First-principles data

According to r2SCAN0, columbite nickel(II) niobate has a mean atomic volume of 11.0 Å³ per atom. In the lab, it shows a volume of 11.09 Å³/atom (diffraction).
At the DFT-HSE06 level, cervantite (antimony(III,V) oxide) shows a calculated minimum direct energy gap of 3.34 eV. Measurements on SbO2 (Pna21) find a band gap of 3.26 eV (powder, UV-vis absorption at room temperature).
According to BLYP, antifluorite disodium selenide has a lattice parameter along the a axis of 6.914 Å. Experiment gives it a = 6.823 Å (antifluorite).
According to B3LYP, Ca$_2$CuO$_3$ (dicalcium cuprate) in Immm has a calculated minimum direct energy gap of 3.55 eV.
At the HSE06+D3 level, FePS$_3$ (iron thiophosphate) in C2/m (remark: D3 may have made this false) shows a m$_{spin}$(Fe) of 3.53 μ_B. In experiments on it, the ordered moment is 4.52 μB (monoclinic layered, single crystal, for Fe, 2 K, single-crystal neutron diffraction).
At the RPBE level, BaMnO$_3$ (barium manganese trioxide) in P6$_3$mc shows a m$_{spin}$(Mn) of 2.29 μ_B. When BaMnO3 (P63/mmc) is measured, the ordered moment is 1.31 μB (for Mn, 1.7 K, neutron powder diffraction).
At the PBE0 level, cubic perovskite BZO shows a lattice parameter along the a axis of 4.192 Å. Experiment gives it a = 4.194 Å (perovskite).
According to DFT-r2SCAN, tremolite (Ca$_2$Mg$_5$Si$_8$O$_{22}$(OH)$_2$) has a formation enthalpy of -3.00 eV/atom. Experimentally, it has a formation enthalpy of -12320 kJ/mol (tremolite, 298.15 K).